Calculated properties

Q: What does r2SCANh give for HfPtSn (F-43m)?
A: The calculated lowest direct bandgap is 2.66 eV.

Q: What does RPBE give for thortveitite-type Mn$_2$P$_2$O$_7$ (#12)?
A: The ion-clamped dielectric constant is 3.33.

Q: What does optB88-vdW give for L10 TiRh?
A: The total magnetic moment per atom is 0.0 Bohr magnetons per atom.

Experimentally, AgGaSe2 (I-42d) has an electronic permittivity of 6.8 (298 K).
Q: What does r2SCAN with independent particles and G0W0's gap give for chalcopyrite AgGaSe$_2$ (#122) (on the r2SCAN structure)?
A: The ion-clamped dielectric constant is 7.09.

Q: What does BLYP give for epsilon-TeI$_4$ (remark: it relaxed far from the starting structure)?
A: The average volume per atom is 200 A^3/atom.

Experiment gives LaScO3 (Pnma) a volume of 13.31 Å³/atom (diffraction).
Q: What does r2SCAN0 give for orthorhombic LaScO$_3$ (#62)?
A: The average volume per atom is 13 A^3/atom.

Experimentally, SrMoO4 (I41/a) has a volume of 14.59 Å³/atom (diffraction).
Q: What does DFT-PBEsol give for scheelite-type SrMoO$_4$?
A: The average volume per atom is 14 A^3/atom.

Measurements on C (Fd-3m) find a smallest direct gap of 7.3 eV (ultraviolet reflectance with Kramers-Kronig analysis).
Q: What does r2SCANh give for cubic diamond (C)?
A: The calculated lowest direct bandgap is 6.69 eV.